orthorhombic ordered Hf0.25Ti0.75N in Cmmm
functional: GFN1-xTB (tight binding)
atomic volume: 9.4 Å³ per atom

trigonal TaSi3C4 in P3m1
functional: DFT (PBEsol)
cell length a: 3.135 Å
c-axis length: 10.60 Å
theoretical density: 5.765 g cm⁻³
average nearest-neighbor distance ⟨dNN⟩: 1.920 Å
shortest interatomic distance d_min: 1.895 Å

silver
functional: PW91
atomic volume: 17.8 Å³ per atom
experimental value: volume 17.05 Å³/atom (293 K, diffraction)

NbSnS4 in P-3m1, Ga substituting for Sn, 1 in 4
functional: optB88-vdW
average DOS within approximately ±0.4 eV of the Fermi level: 0.468 states/eV per atom

WMo in Cmme, (010) surface, 8.9 Å film
functional: DFT (LDA)
remark: doubtful: it includes the strain energy of another functional's geometry
γ_surf: 3.42 J/m2

orthorhombic B5P3As2 in Imm2, Se on the P site (site 2 of 2), 1/9 substitution
functional: WC
remark: doubtful: it includes the strain energy of another functional's geometry
energy of substitution: 2.23 eV

rock-salt CaTe in Fm-3m, neutral Ca vacancy, 32-atom cell
functional: DFT (PBEsol)
remark: doubtful
net μ_spin per cell: 0.198 Bohr magnetons
max. atomic spin moment ms: 0.012 Bohr magnetons

monoclinic ordered Hf0.5ZrTi0.5S3O in C2
functional: DFT (PBEsol)
theoretical density: 4.121 g cm⁻³
average nearest-neighbor distance ⟨dNN⟩: 2.201 Å
cell length a: 6.945 Å
b-axis lattice constant: 10.60 Å
c-axis length: 6.932 Å
interaxial angle β in the conventional cell: 90.16 °

tetragonal ordered AlP0.8As0.2 in I-4, (100) surface, 8.7 Å slab
functional: PBE+D3(BJ)
ionization potential (IP): 5.24 eV

CrB-type calcium monosilicide, (001) surface, 5.8 Å slab
functional: DFT (PBEsol)
average nearest-neighbor distance ⟨dNN⟩: 2.726 Å
film thickness (nucleus to nucleus): 4.143 Å
shortest interatomic distance d_min: 2.366 Å

MgCd in P3m1, under +1.5% of biaxial strain in the (0001) plane
functional: DFT (PBEsol)
average DOS within approximately ±0.4 eV of the Fermi level: 0.373 states/eV per atom

orthorhombic tricobalt boride in Pnma, (100) surface, 7.6 Å slab
functional: DFT (r2SCAN)
remark: doubtful: it includes the strain energy of another functional's geometry
γ_surf: 2.89 J/m2

monoclinic Li5Al4 in C2/m, Pb on the Al site (next to 3 Al and 11 Li), 1/32 substitution
functional: DFT (PBE)
energy of substitution: 0.12 eV

monoclinic Sc2GeSiO7 in Cm
functional: optB86b-vdW
remark: doubtful
hole effective mass mh* harmonically averaged over directions: 3.040 m_e

monoclinic ordered MoTe0.5S1.5 in Cm, two-dimensional crystal, 2 ML
functional: vdW-DF
remark: doubtful
electron affinity: 3.65 eV

perovskite potassium nickel trifluoride in Pm-3m
functional: optB86b-vdW+U
magnetization M: 0.40 μB/atom

cubic GeTe in Fm-3m, (100) surface, 6.0 Å film
functional: DFT (PBEsol)
electron affinity: 3.47 eV
experimental value: GeTe (R3m): electron affinity 4.2 eV (2e+20 carriers per cm³, from Al-Al2O3-GeTe junction, tunnelling)

monoclinic ordered SnSi0.5Ge1.5N4 in Pm
functional: DFT (r2SCAN)
direction-averaged optical dielectric constant: 5.195
direction-averaged n(0): 2.279

orthorhombic Mg2SnS3 in Immm
functional: SevenNet-l3i5 (machine-learned potential)
bulk modulus K: 59 GPa

alpha-bismuth, (10-11) surface, 7.5 Å slab
functional: SevenNet-0 (machine-learned potential)
γ_surf: 0.17 J/m2
experimental value: Bi (phase not stated): mean surface energy 0.5 J/m² (513 K)

tetragonal TiFeSb4 in I422, (100) surface, 10.0 Å slab
functional: DFT (PBE)
γ_surf: 0.59 J/m2

tetragonal In2AlSb3 in I-4m2, neutral Al on the In site, calculated in a cell of 30 atoms
functional: DFT (PBE)
average displacement of first-nearest-neighbor atoms away from the defect site: -0.131 Å
largest displacement magnitude among host-lattice atoms: 0.136 Å

GaAlSb2 in Pm, neutral Al vacancy (site 1 of 3), 24-atom cell
functional: DFT (PBEsol)
average displacement of first-nearest-neighbor atoms away from the defect site: -0.298 Å
largest displacement magnitude among host-lattice atoms: 0.374 Å

Ti2ZrNbO8 in C222
functional: DFT (LDA)
remark: doubtful
atomic volume: 12.2 Å³ per atom